Computed values

Calculations on CdO (R3m) with DFT (PBEsol) yield an atomic volume of 16 A^3/atom. As measured, CdO (Fm-3m) has a volume of 12.94 Å³/atom (diffraction).

Calculations on MgSnO<sub>3</sub> (P2<sub>1</sub>/m) with HSE06 hybrid DFT yield an atomic volume of 13 A^3/atom.

Calculations on KIrS<sub>2</sub> (R-3m) with PET-MAD-S 1.6+D3(BJ) (machine-learned potential) yield an atomic volume of 20 A^3/atom.

Calculations on YScAuAg (F-43m) with rSCAN yield an atomic volume of 22 A^3/atom.